{"formula": "HfZr4", "sg": "Immm", "case": "-1% biaxial strain in the (010) plane", "xc": "r²SCAN", "lowest optical phonon at the zone centre (negative if imaginary) [cm⁻¹]": 68.86}
{"formula": "Au3VTe4", "sg": "P-43m", "xc": "PBEsol+DMFT", "largest lasting moment of a d shell in the paramagnet [μB]": 0.152, "largest instantaneous moment of a d shell [μB]": 1.881}
{"formula": "Zn2PtO4", "sg": "Cmmm", "xc": "GGA-PBEsol", "electron effective mass [m_e]": 0.29}
{"formula": "Ru4Al3Ge", "sg": "Im-3m, no. 229", "xc": "vdW-DF3-opt1", "formation energy [eV/atom]": -0.56}
{"formula": "Cs2GeCl5I", "sg": "I4mm, no. 107", "xc": "DD-r²SCANH", "computed smallest direct gap [eV]": 3.606}
{"formula": "Sc2RuZn2", "sg": "I4/mmm, no. 139", "xc": "PET-OMat-S (machine-learned potential)", "bulk modulus [GPa]": 96}
{"formula": "PdSeO4", "sg": "C2/c, no. 15", "case": "in the unit cell of PdSO4", "xc": "HSE", "computed smallest direct gap [eV]": 3.504}
{"formula": "PdNi3Si4", "sg": "Amm2", "case": "-1% biaxial strain in the (100) plane", "xc": "r²SCAN", "longest distance from Si to its first shell of neighbours [Å]": 2.864, "strain normal to the (100) plane [%]": 1.258}
{"formula": "zinc blende HgTe", "case": "(001) in-plane biaxial strain of -4.5%", "xc": "HSE", "volume [Å³/atom]": 34.2, "experiment": "unstrained HgTe (F-43m): volume = 33.50 Å³/atom (diffraction)"}
{"formula": "Mg3BN3", "sg": "P4/mmm, no. 123", "case": "+3% biaxial (001) strain at constant perpendicular cell length", "xc": "TPSS", "energy relative to the unstrained cell [meV/atom]": 15.93, "mean in-plane stress, positive in tension [GPa]": 7.451}
{"formula": "CaGeP2", "sg": "I-42d, no. 122", "xc": "HSE", "lowest optical phonon at the zone centre (negative if imaginary) [cm⁻¹]": 62.55}
{"formula": "Pt4Au", "sg": "R-3m, no. 166", "xc": "r²SCAN", "formation energy [eV/atom]": 0.02}